DFT results

In2AlSb3 (P3m1) by DFT-LDA → volume 31.5 Å³ per atom
Na4OBr2 (I4/mmm) by DFT-LDA → volume 20.0 Å³ per atom; vs experiment: volume 21.77 Å³/atom (diffraction)
trigonal YF3 (yttrium trifluoride) (P-3m1) by PET-OMAD-S (machine-learned potential) → volume 14.4 Å³ per atom; vs experiment: YF3 (Pnma): volume 11.95 Å³/atom (diffraction)
3R-tantalum(IV) sulfide by optB88-vdW → volume 19.7 Å³ per atom; vs experiment: TaS2 (Fmm2): volume 35.06 Å³/atom (diffraction)
monoclinic InAgI4 (P2/m) by PBE+D3 → volume 36.2 Å³ per atom
Pt3PdSb8 (R-3) by GGA-PBE → volume 23.4 Å³ per atom
trigonal ZrSSe (P3m1) by PBE+D3(BJ) → volume 23.1 Å³ per atom
monoclinic Al3Ga2P4As (Cm) by GGA-PBEsol → volume 20.8 Å³ per atom
3R-MoSe2 (R3m) by SevenNet-l3i5+D3(BJ) (machine-learned potential) → volume 19.9 Å³ per atom
trigonal ordered ZnS0.5Se0.5 (P3m1) by PET-OMat-S (machine-learned potential) → volume 21.9 Å³ per atom
monoclinic Mo3WSe4S2Te2 (Pm) by SevenNet-l3i5+D3(BJ) (machine-learned potential) → volume 20.4 Å³ per atom
monoclinic Zn2GeSiN4 (P2_1) by PET-OMat-S (machine-learned potential) → volume 11.1 Å³ per atom
tetragonal TiZrBa2O6 (P4mm) by GGA-PBE → volume 14.3 Å³ per atom
rhombohedral RuMnO3 (R3c) by MACE-MPA-0 (machine-learned potential) (remark: doubtful: it relaxed to a cell whose proportions differ from the given one's by over 8%) → volume 11.1 Å³ per atom
orthorhombic Ti2SnZrBa4O12 (Pmm2) by GGA-PBEsol → volume 13.6 Å³ per atom
rhombohedral NbTiCN (R3m) by GGA-PBEsol → volume 10.2 Å³ per atom